Calculated properties

With r2SCAN+U, we obtain for monoclinic Cu₂TiTa₃O₁₁ (Cc) (temperature: 300) a four-phonon contribution to the total scattering rate of heat-carrying phonons at 300 K (BTE, r2SCAN+U) of 10.0 % and a r2SCAN+U BTE phonon MFP at 50% thermal conductivity accumulation at 300 K of 12.0 nm. Calculations on a (110)-oriented surface of monoclinic YTa₂O₅N (Pc) with r2SCAN yield a γ_surf of 1.50 J/m^2. With r2SCAN+rVV10, we obtain for orthorhombic CaNb₂O₄ (Pbcm) a calculated density of 5.52 g/cm^3, an energy relative to competing phases of 17 meV atom⁻¹ and a cohesive energy E_c of 6.82 eV atom⁻¹. Calculations on Sr2NiTiO5 (P4/mmm) with r2SCAN+rVV10 yield a net magnetization of 0.00 μB per atom. Calculations on orthorhombic Mo₂C (spin-orbit: if heavy) with linear response in r2SCAN yield an electron-phonon coupling constant λ of 0.69. Measurements on it find an electron–phonon coupling constant of 0.51 (polycrystal, by McMillan's formula, inverted McMillan formula). With r2SCAN, we obtain for orthorhombic Be₂Al₂O₅ (P222₁) a formation energy from the elements of -2.75 eV atom⁻¹. Calculations on tetragonal GaTiSbO₆ (P4₂nm) with r2SCAN+U, quasi-harmonic to first order yield a directionally averaged coefficient of linear thermal expansion α_L at 300 K from r2SCAN+U of 5.4 10⁻⁶/K, a r²SCAN+U average coefficient of linear thermal expansion between 300 and 1000 K of 6.8 10⁻⁶/K, a mean Grüneisen coefficient at 300 K using Hubbard-corrected r2SCAN of 1.21 and a product of volumetric thermal expansion coefficient and isothermal bulk modulus at 300 K (r2SCAN+U) of 3.40 MPa/K. With Meep, on r2SCAN, we obtain for orthorhombic ThIrSb₃ (Pbcm) (gap: HSE06) a best focus (BF) difference between two pitches on the photomask of 9.0 nm and a contrast of the reticle's dense line/space pattern of 92.8 %. With Ziman's formula (on r2SCAN's electron-phonon coupling, with PBEsol's spin-orbit correction), we obtain for Cr3Re2C4 (R3m) (spin-orbit: if heavy) a phonon-limited (1/ρ)(dρ/dT) at T = 300 K of 0.462 % per K. Calculations on triclinic Rb₃Ba₂WReSiO₁₂ (P1̄) (gap: HSE06, wavelength: 589, thickness: 500) with r2SCAN yield a calculated Kane parameter E_p for the transition across the lowest direct bandgap of 0.00 eV. Calculations on triclinic Be₆TiGe₂O₁₂ (P1̄) with r2SCAN yield a net magnetization of 0.00 μB per atom. With HSE06, we obtain for tetragonal ZrGeO₄ (I4₁/amd) a net magnetization of 0.00 μB per atom. With HSE06, we obtain for tetragonal Ba₂CuMoO₆ (I4/mmm) a phonon mean free path at 50% cumulative lattice thermal conductivity at 300 K (BTE, HSE06) of 11.4 nm and a four-phonon scattering fraction for heat-carrying phonons at 300 K (BTE, HSE06) of 10.3 %. Calculations on trigonal Li₂Ag₄Te₂Se (P3̄m1) with r2SCAN+D4 yield a volume per atom of 22.9 Å³/atom. Calculations on a (010)-oriented surface of triclinic C₂H₆B₂F₂ (P1̄) with r2SCAN+D4 yield an ionization energy of 6.40 eV. With r2SCAN, we obtain for NdB2C (P42/mbc) a formation energy from the elements of -0.49 eV atom⁻¹. With HSE06, we obtain for monoclinic HgCd₃Sb₄AsP₃ (P2₁) a calculated energy band gap of 1.03 eV. With HSE06, we obtain for orthorhombic BeSnP₂ (Pna2₁) a HSE06 Fermi surface complexity factor for electrons of 2.4, a smallest principal electron effective mass (HSE06) of 0.27 mₑ, an effective mass m* of electrons along the axis of largest mass from the HSE06 hybrid functional of 1.07 mₑ, a smallest HSE06 direct gap between the first and second conduction bands near the band edge of 0.02 eV, an assured electron Fermi-surface complexity factor N_v*K* at the HSE06 level of 2 and an assured electron DOS mass m_de calculated with the HSE06 hybrid functional of 0.75 mₑ. With r2SCAN+U, we obtain for monoclinic Na₂CuAuO₄ (P2/m) a calculated density of 6.16 g/cm^3 and an energy relative to competing phases of 38 meV atom⁻¹. With HSE06 with spin-orbit coupling where it matters, we obtain for rhombohedral AlGeSe (R3̄m) an electron effective mass of 0.55 mₑ. With r2SCAN, we obtain for hexagonal BaSn₃ (P6₃/mmc) a shear modulus of 16 GPa and an E of 41 GPa. With HSE06, we obtain for cubic BeAl₂Se₄ (Fd3̄m) (window: 330 500) a wavenumber of the most intense Raman band in the 330–500 cm⁻¹ region at the HSE06 level of 418 cm^-1, a Raman scattering efficiency of the strongest peak in the 330–500 cm⁻¹ range (HSE06) of 81.5 10⁻⁹ per cm and steradian, a sum of HSE06 scattering efficiencies of all Raman peaks from 330 to 500 cm⁻¹ excluding longitudinal optical phonons of 81.5 10⁻⁹ per cm and steradian, a HSE06 peak area of the strongest Raman mode in the 330–500 cm⁻¹ region, normalized to the area of the entire spectrum of 23 % and a HSE06 maximum zone-center phonon frequency without the non-analytical term correction of 466 cm^-1. With r2SCANh, we obtain for orthorhombic Zn₂TeS (Pna2₁) a net magnetization of 0.00 μB per atom. With r2SCAN, we obtain for a (100)-oriented surface of monoclinic SrGe₇N₁₀ (Pc) (remark: may be polar) a γ_surf of 1.68 J/m^2. Calculations on Nd6WO12 (R-3) (temperature: 300, mass of: Nd, mass: 114.8) with Boltzmann equation in r2SCAN, with Nd's mass set to 114.8 yield a Tr(κ_ph)/3 at T = 300 K from the phonon Boltzmann equation at the r2SCAN level, with one atomic species assigned a different mass of 4.10 W/m-K, a r2SCAN Boltzmann-transport lattice thermal conductivity κ_l along the best-conducting direction at 300 K after mass substitution on one element of 4.85 W/m-K, a lattice thermal conductivity along the least conductive direction at 300 K (BTE, r2SCAN, one element's atomic mass modified) of 3.73 W/m-K, a ratio of κ_ph along the most conductive direction to that along the least conductive at 300 K with one element assigned a different mass (Boltzmann transport, r²SCAN meta-GGA) of 1.30, an orientationally averaged lattice thermal conductivity κ_l at 300 K with monoisotopic elements and mass substitution on one species (Peierls–Boltzmann equation, r2SCAN) of 4.12 W/m-K and an average phonon linewidth-to-frequency ratio at 300 K from the r2SCAN Boltzmann transport equation with the mass of one element modified of 2.63 %. With HSE06 with spin-orbit coupling where it matters, over all directions, we obtain for Cu2HgSiSe4 (Pmn21) an electron effective mass of 0.13 mₑ. Calculations on tetragonal ThTiO₄ (I4₁/amd) with r2SCAN+U yield a net magnetization of 0.00 μB per atom. Calculations on β-GaN (temperature: 300, grain: 20) with Boltzmann equation in r2SCAN yield a κ_l,avg (300 K, phonon BTE, r2SCAN) of 224.04 W/m-K, a smallest principal value of the lattice thermal conductivity tensor at 300 K from the Boltzmann transport equation with r²SCAN of 224.04 W/m-K, a κ_ph anisotropy ratio (max/min, 300 K, r2SCAN-BTE) of 1.00, a ⟨Γ/ω⟩ (phonon BTE, r2SCAN, 300 K) of 0.16 %, a wave-like tunneling fraction of the lattice thermal conductivity at 300 K from the Boltzmann transport equation with r2SCAN of 0.55 % and an average lattice thermal conductivity at 300 K for a grain size of 20 nm (r2SCAN) of 22.5 W/m-K. As measured, GaN (wurtzite, P63mc) has a thermal conductivity of 2 W/(cm K). Calculations on monoclinic Cu₂CdSiTeSe₃ (Cm) with Boltzmann equation in r2SCAN yield a wave-like tunneling fraction of the lattice thermal conductivity at 300 K from the Boltzmann transport equation with r2SCAN of 3.43 %, a κ_ph anisotropy ratio (max/min, 300 K, r2SCAN-BTE) of 1.18, a smallest principal value of the lattice thermal conductivity tensor at 300 K from the Boltzmann transport equation with r²SCAN of 2.91 W/m-K, a ⟨Γ/ω⟩ (phonon BTE, r2SCAN, 300 K) of 3.34 % and a κ_l,avg (300 K, phonon BTE, r2SCAN) of 3.23 W/m-K. With HSE06, we obtain for zinc-blende YN a calculated minimum direct band gap of 3.26 eV, a calculated density of 4.71 g/cm^3 and an energy relative to competing phases of 287 meV atom⁻¹. Measurements on YN (Fm-3m) find a smallest direct gap of 1.45 eV (powder, optical absorption edge) and a density of 5.89 g/cm³ (X-ray density). Calculations on tetragonal Cu₃VO₄ (I4̄2m) with r2SCAN+U yield a calculated density of 5.40 g/cm^3 and an energy relative to competing phases of 7 meV atom⁻¹. With HSE06, we obtain for hexagonal CaO (P6₃/mmc) a formation energy from the elements of -2.96 eV atom⁻¹. In experiments on CaO (cubic, Fm-3m), the formation enthalpy is -3.294 eV/atom.